Computed values

[GGA-PBEsol] Na2HOI (Pnma): crystallographic density D_x = 2.632 g/cm3, ⟨d_NN⟩ = 1.891 Å, cell parameter a = 13.70 Å, unit-cell parameter b = 6.771 Å, length of lattice vector c = 5.167 Å, average distance from the Na site to its 2 nearest neighbors = 2.311 Å
[PBE+D3(BJ)] ordered In0.5Ga0.5Se (R3m, #160), (0001) in-plane biaxial strain of +2%: V/N = 27.4 Å3/atom
[GGA-PBE] GaAlP2 (Cm), +3% biaxial strain in the (010) plane, other dimensions held: elastic strain energy = 21.01 meV per atom, ⟨σ_∥⟩ (tension positive) = 5.168 GPa
[MACE-MPA-0 (machine-learned potential)] Ta2NbC2Si (I4mm, #107): compression modulus = 210 GPa
[GGA-PBEsol] Co3Ni4Cu3 (P3m1): average DOS within approximately ±0.2 eV of the Fermi level = 0.929 states/eV per atom, spin polarisation of the electronic states near the Fermi level = -56.24 %, largest atomic spin magnetic moment = 1.758 μ_B
[MACE-MPA-0 (machine-learned potential)] HfWCSn (R3m, #160): min. optical phonon freq. at Γ (imag. as negative) = 71.64 1/cm
[GW (G₀W₀@PBE)] Sr2ZrHfO6 (Amm2): theoretical bandgap energy = 5.11 eV
[rVV10] CdGe2Cl6 (P-3m1, #164): V/N = 25.7 Å3/atom
[GGA-PBEsol] NaNO2 (Imm2, #44): min. optical phonon freq. at Γ (imag. as negative) = 129.0 1/cm, ε_∞ (isotropic average) = 2.281, n_avg (long-wavelength limit, mean over directions) = 1.510; vs measured: refractive index 1.4036 (single crystal, at 1065 nm, middle principal value)
[DFT-LDA] Ca2TiMnO6 (P4/mmm, #123), at a pressure of 4 GPa (remark: not the ground state): volume change = -1.829 %
[r²SCAN] CoCdSi2As2 (R3m, #160): average DOS within approximately ±0.2 eV of the Fermi level = 0.520 states/eV per atom
[rev-vdW-DF2] Ge2BiGaTe5 (R3m, #160): average DOS within approximately ±0.2 eV of the Fermi level = 0.316 states/eV per atom
[GGA-PBEsol] Mn2SeTe (C222): hole eff. mass (directional harmonic avg.) = 1.350 m0, Hill shear modulus = 10.25 GPa, Young's modulus (Voigt–Reuss–Hill average) = 28.63 GPa, largest atomic spin magnetic moment = 3.861 μ_B, Hill-averaged Poisson ratio = 0.396, longitudinal sound velocity v_l (polycrystalline) = 3.413 km s⁻¹
[GGA-PBE] HfVS4 (P-3m1, #164), (0001) in-plane biaxial strain of -1%: average DOS within approximately ±0.4 eV of the Fermi level = 0.373 states/eV per atom, spin polarisation of the electronic states near the Fermi level = 69.59 %, largest atomic spin magnetic moment = 1.334 μ_B
[rSCAN] TaAl (P-6m2, #187): average DOS within approximately ±0.2 eV of the Fermi level = 0.432 states/eV per atom, ⟨v_F⟩ = 6.328 10⁵ m/s
[MACE-MPA-0+D3(BJ) (machine-learned potential)] WS2 (P6_3/mmc, #194), (0001) in-plane biaxial strain of +2.4%: elastic strain energy = 18.73 meV per atom, ⟨σ_∥⟩ (tension positive) = 6.615 GPa
[GGA-PBEsol] In3Sn2 (Fmmm), +1.6% biaxial strain in the (001) plane (remark: doubtful): elastic strain energy = 1.580 meV per atom
[optB88-vdW] GeSi4C (P3m1, #156): V/N = 17.7 Å3/atom
[DFT-LDA] Hf2SeSF4 (P4/mmm, #123) (remark: doubtful: it includes the strain energy of another functional's geometry): ΔE_f = -2.87 eV/atom
[GGA-PBEsol] SnTiO2S2 (Cmmm): crystallographic density D_x = 4.680 g/cm3, ⟨d_NN⟩ = 2.186 Å, cell parameter a = 6.726 Å, unit-cell parameter b = 8.443 Å, length of lattice vector c = 3.282 Å, average distance from the Sn site to its 2 nearest neighbors = 2.169 Å
[Tersoff (force field)] zinc-blende Si0.5Ge0.5, (001) in-plane biaxial strain of -1.5%: V/N = 20.9 Å3/atom
[GGA-PBEsol] reidite (ZrSiO4), (100) in-plane biaxial strain of +2% (remark: without LO-TO splitting): highest Γ-point phonon frequency = 862 1/cm; vs measured: unstrained ZrSiO4 (I41/a): highest zone-centre phonon 887 cm⁻¹ (298 K, Raman)
[HSE] YF3 (Pm-3m, #221), R32 phase prior to relaxation: theoretical smallest direct gap = 9.704 eV
[r²SCAN] Zn2CdS3 (Cmc2_1, #36): cell parameter a = 11.77 Å, unit-cell parameter b = 6.800 Å, length of lattice vector c = 6.396 Å, crystallographic density D_x = 4.403 g/cm3, ⟨d_NN⟩ = 2.370 Å
[PET-OMat-S (machine-learned potential)] CrTiWN3 (P3m1, #156): C44 = 103.8 GPa, Hill-averaged Poisson ratio = 0.348, longitudinal sound velocity v_l (polycrystalline) = 6.476 km s⁻¹, transverse wave speed c_T in a polycrystalline solid = 3.124 km s⁻¹, Debye temperature from elastic constants = 493.3 K
[GGA-PBEsol] monoclinic CoGe, (001) in-plane biaxial strain of +3%: average DOS within approximately ±0.2 eV of the Fermi level = 0.690 states/eV per atom
[DFT-LDA] TiSn2S6 (P-3m1) (remark: doubtful: it includes the strain energy of another functional's geometry): ΔE_f = -0.80 eV/atom
[GGA-PBEsol] matlockite (PbFCl) (P4/nmm), -3% uniaxial strain along [001]: cell parameter a = 4.113 Å, length of lattice vector c = 6.978 Å, crystallographic density D_x = 7.360 g/cm3, ⟨d_NN⟩ = 2.702 Å, distance from lead to the closest atom in its first coordination shell = 2.519 Å, maximum distance from Pb to its first-shell neighbors = 2.519 Å; vs measured: unstrained PbFCl (matlockite, P4/nmm): a = 4.11, c = 7.233 Å, density 7.12 g/cm³ (microbalance)
[GGA-PBEsol] SrPbTi2O6 (Pmm2) (remark: doubtful: two programs disagree under PBEsol): static ε_r = 152.1; vs measured: SrPbTi2O6 (alloy, P4mm): static permittivity 813 (298 K, dielectric measurement at 100 Hz)
[rev-vdW-DF2] MgSn3O4 (I4mm, #107): cell parameter a = 5.451 Å, length of lattice vector c = 9.441 Å, crystallographic density D_x = 5.262 g/cm3, ⟨d_NN⟩ = 2.091 Å
[GGA-PBE] RbVCl3 (P6_3/mmc, #194): V/N = 27.6 Å3/atom; vs measured: volume 25.77 Å³/atom (diffraction)
[GGA-PBE] AuCu3-type LaPb3: longitudinal sound velocity v_l (polycrystalline) = 2.707 km s⁻¹, transverse wave speed c_T in a polycrystalline solid = 1.423 km s⁻¹, Debye temperature from elastic constants = 151.1 K